compound	symmetry	system	functional	remark	result	experiment
rock-salt HfC	Fm-3m	(001) surface, 20.9 Å film	DFT-LDA	doubtful: it includes the strain energy of another functional's geometry	surface energy σ 2.1 J/m²	HfC (phase not stated): mean surface energy 1.825 J/m² (1773 K, multiphase equilibrium)
C15 V2Zr	-	-	DFT-LDA	-	electronic density of states near the Fermi level (within about 0.4 eV) 1.818 states/eV per atom	-
Zr4C3N	Pm-3m	neutral N-on-C antisite, 32-atom cell, from the pure elements	GGA-PBEsol	-	E_f -2.2 eV	-
dibismuth triselenide	Pnma, No. 62	(001) surface, slab thickness = 11.4 Å	GGA-PBE	-	conduction band minimum below the vacuum level 4.4 eV	-
Pt2CuAl6	P-3m1	neutral Pt-on-Al antisite (next to 6 Al, 3 Cu and 1 Pt), 36-atom cell, from the pure elements	PET-OMat-S (machine-learned potential)	-	E_f -0.1 eV	-
CuFeTi2O6	R3	neutral Ti vacancy (site 1 of 2), 40-atom cell	r²SCAN	-	largest local spin magnetic moment μ_spin 3.890 Bohr magnetons	-
ZrHf2S6	C2/m, No. 12	sheet, thickness 1 layer	PBE+D3(BJ)	-	cleaving energy 0.4 J/m²	-
NbTaTe8	P422, No. 89	-	GGA-PBEsol	-	B0 40 GPa	-
V4GaS8	F-43m	(001) surface, 9.8 Å film	GGA-PBEsol	-	E_vac − EF 5.1 eV	-
sphalerite zinc telluride	-	(110) surface, slab thickness = 4.3 Å	LDA+U	-	calculated energy band gap 2.4 eV	bulk ZnTe (F-43m): band gap 2.26 eV (bulk)
NbTiGe4	F222, No. 22	-	r²SCAN	-	electronic density of states near the Fermi level (within about 0.4 eV) 0.340 states/eV per atom	-
rock-salt tantalum(IV) carbide	-	-	GGA-PBE	doubtful	electronic density of states near the Fermi level (within about 0.4 eV) 0.299 states/eV per atom	-
ZnMg5O6	Cmmm, No. 65	neutral magnesium vacancy (site 3 of 3), relative to the pure elements, supercell of 24 atoms	MACE-MPA-0+D3(BJ) (machine-learned potential)	-	E_f 7.5 eV	-
zinc-blende CdTe	F-43m	(110) surface, 4.7 Å film	vdW-DF-C09	-	surface energy σ 0.4 J/m²	-
PdNiGe2	Pmn21	(100) surface, 3.6 Å film	MACE-MPA-0 (machine-learned potential)	-	surface energy σ 1.0 J/m²	-
cubic double perovskite barium yttrium niobate	-	(110) surface, slab thickness = 5.9 Å	r²SCAN	-	average nearest-neighbor distance 2.112 Å; geometric slab thickness excluding atomic radii 5.136 Å; minimum atomic pair distance r_min 1.828 Å	-
tin(II) oxide	Pmn2_1, No. 31	sheet, thickness 1 layer	DFT-LDA	-	conduction band minimum below the vacuum level 3.2 eV	SnO (P4/nmm): electron affinity 3.8 eV (printed film about 4 nm thick, UPS)
Ti2ZrHfS8	Pm, No. 6	tantalum dopant on a titanium site (site 1 of 2), 1/4 substitution	GGA-PBEsol	-	unit-cell parameter a 6.410 Å; unit-cell parameter b 3.629 Å; c 9.890 Å; doped-site bond distance d_avg, averaged over the 7 nearest neighbours 2.513 Å; per-atom volume change ΔV/V0 0.079 %	-
willemite-II trisilicon tetranitride	-	-	GGA-PBEsol	-	calculated largest gap near EF 3.845 eV; calculated ε(lowest unoccupied) − ε(highest occupied) 3.845 eV	Si3N4 (amorphous): band gap 5.0 eV (approximate value)
AgLiF4	P2_1/c, No. 14	(001) surface, slab thickness = 12.1 Å	HSE06@PBE	-	calculated minimum vertical band gap 2.681 eV	-
hcp metallic silver	P6_3/mmc, No. 194	-	SCC-DFTB (tight binding)	-	electronic density of states near the Fermi level (within about 0.2 eV) 0.354 states/eV per atom; average vF 11.10 10⁵ m/s	-
2H-MoTe2	P63/mmc	sheet, 2 layers	r²SCAN+rVV10	-	conduction band minimum below the vacuum level 3.9 eV	MoTe2 (P63/mmc): electron affinity 4.14 eV (film, 5.6 nm, UPS valence edge combined with the Tauc gap)
TiPBr	Pmmn, No. 59	sheet, thickness 1 layer	DFT-LDA	-	E_vac − EF 5.6 eV	-
ZnNa2S2	Ibam, No. 72	neutral zinc vacancy, 30-site supercell	PBEsol+D3	doubtful: the moment doesn't fit the electron count, so bands are partly filled on this k-mesh	calculated largest gap near EF 2.360 eV; calculated ε(lowest unoccupied) − ε(highest occupied) 0.000 eV	-